DFT results

alpha-SnO (space group P4/nmm) by DFT-LDA -> softest optical mode frequency at q = 0 (negative if unstable) 114.4 cm⁻¹
rock-salt ZnTe (space group Fm-3m) by DFT-LDA (remark: without LO-TO splitting) -> highest Γ-point phonon frequency 91 cm⁻¹ [experimental value: ZnTe (zinc blende, F-43m): highest zone-centre phonon 177 cm⁻¹ (single crystal, 300 K, off-resonance Raman)]
MgFBr (space group #194) by r2SCAN meta-GGA -> m_h* (harmonic average over directions) 1.647 m0
B2 NiMn (space group Pm-3m), +2% biaxial strain in the (001) plane, other dimensions held by MEAM (force field) -> E_strained − E_unstrained 7.806 meV atom⁻¹, avg. in-plane stress (+ = tension) 5.117 GPa